PBE run on B2 MgLa, -1% biaxial strain in the (110) plane finished: volume = 30.7 Å³ per atom; vs measured: unstrained MgLa (Pm-3m): volume = 31.17 Å³/atom (diffraction)
PBEsol run on NbWMo2Ge8 (Pmmm) finished: lattice constant a = 3.311 Å, lattice constant b = 6.635 Å, lattice constant c = 8.259 Å, density = 9.606 g/cm³, mean distance to the nearest neighbour = 2.685 Å
PBE run on MgCu2O4 (Fd-3m) (remark: doubtful) finished: energy relative to the I41/a structure = 77.65 meV/atom
r2SCAN run on GaAlNAs (P3m1) finished: density of states within about 0.2 eV of the Fermi level = 0.130 states/eV per atom
rigid-ion Morse (force field) run on Al2MnO4 spinel (Fd-3m, #227) finished: volume = 9.8 Å³ per atom
r2SCAN+SOC run on Re3WS4Te4 (R3m, #160) (remark: doubtful) finished: density of states within about 0.4 eV of the Fermi level = 0.246 states/eV per atom
PBE+D3(BJ) run on Cd2SeTe (R3m) finished: shear modulus (Hill average) = 11.64 GPa, Young's modulus (Hill average) = 32.26 GPa, energy relative to the P3m1 structure = -1.60 meV/atom, Poisson's ratio (Hill average) = 0.386, longitudinal speed of sound in a polycrystal = 3.298 km/s
SevenNet-l3i5 (machine-learned potential) run on SnNbBa2O6 (P4/mmm, #123) finished: volume = 14.8 Å³ per atom
mBJ run on SnSi2C3 (I-4m2, #119) finished: hole mass (harmonic mean over directions) = 0.488 m_e
PET-MAD-S 1.6 (machine-learned potential) run on Al2GaInO6 (Cm, #8), -1% biaxial strain in the (001) plane finished: energy relative to the unstrained cell = 1.076 meV/atom, mean in-plane stress, positive in tension = -1.732 GPa
r2SCAN+rVV10 run on Bi2Sn6AuPt (C2, #5) finished: density of states within about 0.2 eV of the Fermi level = 0.388 states/eV per atom
r2SCAN run on Co4GeSi (P-6m2), at 6 GPa finished: density of states within about 0.2 eV of the Fermi level = 0.762 states/eV per atom
PBE+D3(BJ) run on ZnSnO2 (P4mm, #99) finished: lattice constant a = 3.888 Å, lattice constant c = 4.436 Å, density = 5.351 g/cm³, mean distance to the nearest neighbour = 2.075 Å
GLLB-SC run on Hg5CdTe6 (C2, #5) finished: calculated smallest direct gap = 1.144 eV
PBEsol run on SrBaP4O12 (P2/m, #10), +1.5% shear strain between [100] and [010] finished: mean distance to the nearest neighbour = 1.809 Å, shortest distance from Sr to its first shell of neighbours = 2.527 Å, longest distance from Sr to its first shell of neighbours = 2.556 Å
PBE run on ScIn4AlN6 (Cm) finished: volume = 14.8 Å³ per atom